DFT (PBE) run on orthorhombic Nb8C3N5 (space group Pmmm) finished: lattice constant a = 3.135 Å, unit-cell parameter b = 4.425 Å, cell length c = 12.69 Å, crystallographic density Dx = 8.010 g/cc, average nearest-neighbor distance ⟨dNN⟩ = 2.193 Å, min. Nb–1NN distance = 2.152 Å
DFT (PBE) run on monoclinic Fe7Mn (space group P2/m) finished: lattice constant a = 2.451 Å, unit-cell parameter b = 4.019 Å, cell length c = 9.320 Å, crystallographic density Dx = 8.093 g/cc, average nearest-neighbor distance ⟨dNN⟩ = 2.442 Å, angle β between the conventional lattice vectors a and c = 94.97 deg
DFT (PBEsol) run on In6P3As2Sb (space group P-4m2), -2.4% uniaxial strain along [110] finished: lattice constant a = 4.253 Å, cell length c = 18.31 Å, crystallographic density Dx = 5.284 g/cc, average nearest-neighbor distance ⟨dNN⟩ = 2.593 Å, min. In–1NN distance = 2.567 Å, first-shell In bond distance (max.) = 2.761 Å
DFT (PBEsol) run on cubic MoCoSr2O6 (space group Fm-3m), at 2 GPa (remark: doubtful) finished: lattice constant a = 7.786 Å, crystallographic density Dx = 5.996 g/cc, avg. NN distance at the Co site (6 neighbors) = 1.981 Å
DFT (PBEsol) run on tetragonal FeNi3 (space group I4/mmm), -1.2% biaxial strain in the (001) plane finished: lattice constant a = 3.443 Å, cell length c = 7.066 Å, crystallographic density Dx = 9.197 g/cc, average nearest-neighbor distance ⟨dNN⟩ = 2.434 Å, min. Ni–1NN distance = 2.434 Å, first-shell Ni bond distance (max.) = 2.466 Å
r2SCAN+D3(BJ) run on Bi2Sb4Te9 (space group P-3m1), -1.5% biaxial strain in the (0001) plane finished: lattice constant a = 4.250 Å, cell length c = 31.64 Å, crystallographic density Dx = 6.888 g/cc, average nearest-neighbor distance ⟨dNN⟩ = 3.040 Å, min. Te–1NN distance = 2.990 Å, first-shell Te bond distance (max.) = 3.229 Å
DFT (PBEsol) run on tetragonal ordered PbS0.4Se0.4Te0.2 (space group I4mm), I4mm order with 40% unlike pairs finished: lattice constant a = 4.312 Å, cell length c = 30.98 Å, crystallographic density Dx = 7.991 g/cc, average nearest-neighbor distance ⟨dNN⟩ = 2.897 Å
DFT (PBEsol) run on vacancy-ordered double perovskite Cs2SnBr6 (space group Fm-3m) finished: lattice constant a = 10.81 Å, crystallographic density Dx = 4.547 g/cc, average nearest-neighbor distance ⟨dNN⟩ = 2.890 Å; vs experiment: a = 10.77 Å (K2PtCl6 type)
DFT (PBEsol) run on monoclinic ordered In0.5Al0.5BSb2 (space group Cm), -1% biaxial strain in the (001) plane finished: lattice constant a = 13.87 Å, unit-cell parameter b = 3.996 Å, cell length c = 7.079 Å, crystallographic density Dx = 5.575 g/cc, average nearest-neighbor distance ⟨dNN⟩ = 2.393 Å, min. Sb–1NN distance = 2.260 Å
DFT (PBEsol) run on CSi5 (space group Imm2), at 2 GPa finished: lattice constant a = 3.512 Å, unit-cell parameter b = 10.76 Å, cell length c = 5.061 Å, crystallographic density Dx = 2.646 g/cc, average nearest-neighbor distance ⟨dNN⟩ = 2.048 Å
DFT (PBE) run on rhombohedral ordered AlP0.75Sb0.25 (space group R3m), +2% uniaxial strain along [0001] finished: lattice constant a = 3.997 Å, cell length c = 40.30 Å, crystallographic density Dx = 2.881 g/cc, average nearest-neighbor distance ⟨dNN⟩ = 2.436 Å, min. Al–1NN distance = 2.405 Å, first-shell Al bond distance (max.) = 2.707 Å
DFT (PBE) run on baddeleyite-type HfO2, +2% biaxial strain in the (001) plane finished: lattice constant a = 5.243 Å, unit-cell parameter b = 5.293 Å, cell length c = 5.250 Å, crystallographic density Dx = 9.758 g/cc, average nearest-neighbor distance ⟨dNN⟩ = 2.110 Å, min. Hf–1NN distance = 2.079 Å; vs experiment: HfO2 (P21/c): a = 5.116, b = 5.172, c = 5.295 Å (on the paper's own axes); unstrained HfO2 (monoclinic, baddeleyite type, P21/c): density 10.108 g/cm³ (298 K, X-ray density)